First-principles data

DFT-HSE06 run on Ti4NbN4 (space group I4/m) finished: volume = 10.5 Å³ per atom
DFT-r2SCAN run on Ti3Cu4 (space group I4/mmm), [001] axis strained uniaxially by -1.6% finished: a = 3.132 angstrom, unit cell dimension c = 19.52 angstrom, D_calc = 6.899 g/cc, nearest-neighbor distance averaged over all atoms = 2.577 angstrom, shortest bond length from Cu to its first coordination sphere = 2.544 angstrom, maximum first-shell Cu–neighbour separation r_max = 3.132 angstrom; vs lab value: unstrained Ti3Cu4 (tetragonal, I4/mmm): a = 3.13, c = 19.94 Å
DFT-r2SCAN run on Cu6Sn (space group R-3m), on the lattice of Cu6Ge finished: N(E) within ~0.2 eV of EF = 0.266 states/eV per atom
DFT-r2SCAN run on Y3Ni3Cd2N2 (space group R-3m) finished: N(E) within ~0.4 eV of EF = 0.459 states/eV per atom
DFT-r2SCAN run on ordered InP0.5As0.5 (space group P-4m2) finished: lowest zone-center optical phonon frequency (negative if imaginary) = 49.74 1/cm
DFT (LDA) run on α-Ta finished: N(E) within ~0.2 eV of EF = 1.308 states/eV per atom, mean carrier speed at the Fermi energy = 6.220 10⁵ m/s, E − E(Pm-3n) = -54.78 meV/atom
DFT (LDA) run on FeSi (space group P63/mmc), relaxed from the NiAs structure type (remark: doubtful) finished: volume = 10.8 Å³ per atom
HSEsol run on HfZrS2Se2 (space group P2/m) finished: theoretical band gap = 1.05 eV
DFT-PBEsol run on SbVO4 (space group I41/a) finished: formation enthalpy = -1.87 eV per atom
HISS run on ordered NbReS3.5Te0.5 (space group Pm), [010] axis strained uniaxially by +1% finished: me* = 0.84 m_0
DFT-r2SCAN run on MnPdP (space group Pmmn), ↑↓↑↓ spin order finished: net spin moment = 0.00 μ_B/atom
SOGGA11 run on PtRu2NiGe4 (space group Pm) finished: formation enthalpy = -0.42 eV per atom
DFT-r2SCAN run on ordered W1.5Mo0.5CuAl5 (space group P4/mmm) finished: volume = 14.5 Å³ per atom
DFT-r2SCAN run on TaCu5 (space group Cmmm), on the lattice of TaRh5 finished: nearest-neighbor distance averaged over all atoms = 2.703 angstrom, mean distance d_avg of the 12 nearest atoms from the Cu site = 2.720 angstrom
r²SCAN+D3(BJ) run on Ti6PdSn (space group P3) finished: volume = 16.6 Å³ per atom
EAM (force field) run on Co4AgFe (space group Pmm2) finished: volume = 12.4 Å³ per atom
DFT-r2SCAN run on CoCuAl (space group I4mm), +1.5% strain along [100], no Poisson relaxation finished: nearest-neighbor distance averaged over all atoms = 2.444 angstrom, shortest bond length from Cu to its first coordination sphere = 2.497 angstrom, maximum first-shell Cu–neighbour separation r_max = 2.882 angstrom
MACE-MPA-0 (machine-learned potential) run on CoNi2Al8 (space group P-1), in the CoNi2Sn8 lattice finished: arithmetic mean of the Voigt and Reuss shear moduli = 11.53 GPa, Hill-averaged Young's modulus = 26.63 GPa, νH = 0.155, longitudinal acoustic velocity (polycrystalline average) = 3.248 km s⁻¹, speed of sound (shear waves, polycrystal) = 2.076 km s⁻¹, Debye temperature (elastic) = 241.9 K
PET-OMAD-S (machine-learned potential) run on PbMg2Se2Te (space group P3m1) finished: formation enthalpy = -0.87 eV per atom
PET-OMat-S (machine-learned potential) run on CrFe3 (space group P-6m2) finished: volume = 10.6 Å³ per atom
DFT-r2SCAN run on PbSi4O9 (space group C2) finished: volume = 11.1 Å³ per atom
r²SCAN+D3(BJ) run on C10H14MgN4O8 (space group P-1) finished: volume = 9.1 Å³ per atom; vs lab value: volume = 9.69 Å³/atom (293 K, diffraction)
LDA (VWN) run on Mn2CoIn (space group F-43m) (remark: doubtful) finished: net spin moment = 0.49 μ_B/atom; vs lab value: saturation moment per atom = 0.475 μB (polycrystal, 5 K, SQUID)
DFT (LDA) run on ordered TiMoS0.5Se3.5 (space group P3m1) finished: N(E) within ~0.4 eV of EF = 0.305 states/eV per atom